formula & space group & functional & result & experiment \\
\hline
cubic Laves phase GdFe$_2$ & - & revPBE & length of lattice vector a 7.395 Å & a = 7.393 Å (powder, energy-dispersive XRD at zero pressure) \\
CsYCdSe$_3$ & #63 & r²SCANh & length of lattice vector a 4.276 Å; b 16.111 Å; lattice constant c 11.165 Å & a = 4.239, b = 15.819, c = 11.064 Å (153 K, diffraction, on the paper's own axes) \\
HoAu$_3$ & #59 & revPBE & length of lattice vector a 5.070 Å; b 6.242 Å; lattice constant c 5.171 Å & a = 4.966, b = 6.06, c = 5.086 Å (diffraction, on the paper's own axes) \\
MgAgAs-type ErPdSb & - & LDA & length of lattice vector a 6.401 Å & a = 6.472 Å (single crystal, single-crystal X-ray diffraction) \\